Computed values

According to rev-vdW-DF2, ordered In₀.₅Ga₀.₅Te₀.₅Se₀.₂₅S₀.₂₅ (Cm) has an atomic volume of 30 Å³ per atom. At the SevenNet-l3i5 (machine-learned potential) level, ordered WGe₀.₅Si₁.₅ (Amm2) shows an atomic volume of 14 Å³ per atom. According to DFT-PBEsol, Na₄ClF₃ (Pm-3m) has an atomic volume of 15 Å³ per atom. At the rev-vdW-DF2 level, ordered PdTe₀.₂₅Se₀.₂₅S₁.₅ (P1) (remark: doubtful: it relaxed to a cell whose proportions differ from the given one's by over 8%) shows an atomic volume of 20 Å³ per atom. At the DFT (r2SCAN) level, Al₆PSb₄As (Pm) shows an atomic volume of 27 Å³ per atom. As measured, VOCl (Pmmn) has a volume of 16.44 Å³/atom (diffraction). At the rev-vdW-DF2 level, VOCl (Pmmn) shows an atomic volume of 16 Å³ per atom. According to PET-OMAD-S+D3(BJ) (machine-learned potential), ordered Hf₀.₅Zr₀.₅Br₃.₅Cl₀.₅ (P1) has an atomic volume of 29 Å³ per atom. According to DFT-PBEsol, NiAg₃ (P4/mmm) has an atomic volume of 15 Å³ per atom.